CoNi$_{2}$RhRu$_{2}$ (No. 8), at a pressure of 8 GPa / HSE / theoretical bandgap energy: 0.0 eV
CdHg$_{3}$S$_{3}$Te (No. 160) / LDA / bulk modulus: 61 GPa
beta-cristobalite O$_{2}$Si (No. 122), +1.2% isotropic strain within the (100) plane / GGA-PBEsol / total energy per atom referenced to zero strain: 0.941 meV per atom / average of the two in-plane principal stresses (tension taken as positive): 1.111 GPa
Se$_{3}$Zr (No. 11) / r2SCAN+D3(BJ) / a: 5.426 Å / unit-cell parameter b: 3.759 Å / cell length c: 9.476 Å / density ρ: 5.686 g/cc / avg. NN distance r$_{NN}$: 2.540 Å / β (conventional cell): 97.46 degrees; vs experiment: a = 5.415, b = 3.753, c = 9.473 Å (295 K, powder X-ray diffraction, on the paper's own axes)
Si$_{2}$Ta$_{3}$Zr (No. 42) / AM05 (remark: doubtful: it includes the strain energy of another functional's geometry) / formation energy from the elements: -0.7 eV/atom
CuGa$_{3}$La$_{2}$Pd$_{4}$ (No. 115) / PET-OMat-S (machine-learned potential) / Hill-averaged shear modulus G$_{H}$: 11.91 GPa / E$_{Hill}$: 34.30 GPa / elastic stiffness constant C$_{11}$: 114.7 GPa / elastic stiffness constant C$_{12}$: 74.04 GPa / elastic stiffness constant C$_{13}$: 90.95 GPa / elastic stiffness constant C$_{33}$: 120.0 GPa
Ba$_{5}$C$_{6}$Y (No. 12) / r²SCAN / DOS within ~0.4 eV of E$_{F}$: 1.135 states/eV per atom
Cr$_{2}$Ti (No. 227), +2.4% uniaxial strain parallel to [111] / r²SCAN / a: 6.829 Å / density ρ: 6.338 g/cc / avg. NN distance r$_{NN}$: 2.536 Å / smallest first-neighbour distance of chromium: 2.389 Å / d$_{max}$ from Cr to its first coordination shell: 2.440 Å / average transverse strain: -0.745 %; vs experiment: unstrained Cr2Ti (C15, Fd-3m): a = 6.943 Å